DFT results

r2SCAN+rVV10 run on CuHg2GaS4 (space group I-42m, #121) finished: volume = 22 A^3/atom
r2SCAN+rVV10 run on SrCdSnSe4 (space group Ama2, #40) finished: ΔEf = -1.1 eV per atom
r2SCAN run on spinel zinc thiochromite (space group Fd-3m, #227) finished: calculated Eg = 0.9 eV
r2SCAN run on ordered Cd0.2Zn0.8O (space group Cmc2_1, #36), (110) slab finished: surface energy σ = 1.1 J/m2
r2SCAN run on TaPt3 (space group Pmmn, #59), (021) slab finished: surface energy σ = 2.2 J/m2
r2SCAN run on wolframite indium tantalate (space group P2/c, #13) finished: volume = 12 A^3/atom [experimental value: volume = 11.98 Å³/atom (diffraction)]
a calculation of effective masses (r2SCAN on HSE06's structure, without spin-orbit coupling) run on KNbSI4 (space group C2) finished: electron density-of-states effective mass = 3.93 m0, hole density-of-states effective mass = 6.75 m0, avg. mh* = 1.83 m0, minimum CB to CB+1 separation ΔE_min around the CBM = 0.48 eV, m*e along the lightest axis = 0.67 m0, heaviest principal electron mass = 15.43 m0
perturbation theory (r2SCAN) run on Mg2TaN3 (space group Cmc21) finished: clamped-ion permittivity ε∞ used for AMSET transport calculations = 4.9
r2SCAN run on D022 hafnium trialuminide finished: D_calc = 6.34 g cm⁻³, formation energy with respect to competing phases = 14 meV/atom, energy of cohesion = 4.73 eV per atom, total density of states (TDOS) at EF = 0.29 per eV per atom
HSE06 run on BiScO4 (space group P2/c, #13), no spin finished: calculated minimum direct band gap = 2.82 eV, D_calc = 7.04 g cm⁻³
r2SCAN+rVV10 with independent particles and HSE06's gap, at long wavelengths run on Ga3O3N (space group R-3m, #166) finished: Δn(ω→0) in the IPA = 0.032, independent-particle refractive index in the long-wavelength limit = 2.01
r2SCAN, from the optical spectrum run on Co2CuGe2 (space group Pnma, #62), wavelength: 633, thickness: 10 finished: free-carrier plasma frequency ωp = 2.85 eV
r2SCAN run on ZnAlAsS (space group R3m) finished: ΔEf = -0.6 eV per atom
r2SCAN+rVV10 run on Be2Si2Bi3P (space group C2, #5) finished: volume = 24 A^3/atom
r2SCAN run on Fe8Ni (space group I4/mmm), (101) surface finished: workfunction = 4.0 eV
r2SCAN run on YAgAl2 (space group Cmcm, #63) finished: hyperbolic bandwidth = 0.00 eV, C* (CIE L*C*h) = 3, lightness in CIE L*a*b* colour space = 80, a* = 0.00, color coordinate b* = 3, minimum plasma energy over polarizations = 3.45 eV
HSE06 run on SrGa2Te4 (space group Cccm, #66) finished: phonon thermal conductivity along a at 300 K from the BTE with HSE06 force constants = 2.12 W/m·K, κL along b at 300 K (BTE, HSE06) = 1.01 W/m·K, lattice thermal conductivity along the c axis at 300 K (BTE, HSE06) = 1.01 W/m·K, MFP below which phonons contribute 50% of κ_lat at 300 K (HSE06, BTE) = 17.8 nm, isotopically pure mean κL at 300 K (HSE06, BTE) = 1.40 W/m·K, fractional four-phonon scattering rate Γ4/Γ_tot of heat-carrying phonons at 300 K from the HSE06 Boltzmann transport equation (BTE) = 9.0 %
strained cells' levels (r2SCAN, without spin-orbit coupling) run on Sn2Se3 (tin sesquiselenide) (space group Pnma, #62) finished: conduction-band deformation potential = 1.8 eV
r2SCAN run on Dy2MgS4 (space group Fd-3m) finished: ΔEf = -2.2 eV per atom
r2SCAN+rVV10 run on Sr2SnSe4 (space group Ama2), (110) surface finished: surface energy σ = 0.4 J/m2
a fit to the RPA's screening (on r2SCAN's bands) run on Hf3SnO8 (space group P2, #3) finished: screening parameter = 1.46 Å⁻¹
an optimally tuned hybrid (PBE-based, with a spin-orbit correction) run on Ag2AlBS4 (space group I-4, #82) finished: calculated direct–fundamental bandgap difference (optimally tuned hybrid functional) = 0.19 eV
HSE06 run on Sr2CaTi3O9 (space group P4/mmm, #123) finished: ΔEf = -3.3 eV per atom
r2SCAN+rVV10 run on AuSbTe (space group C2/c), (110) surface finished: surface energy σ = 0.4 J/m2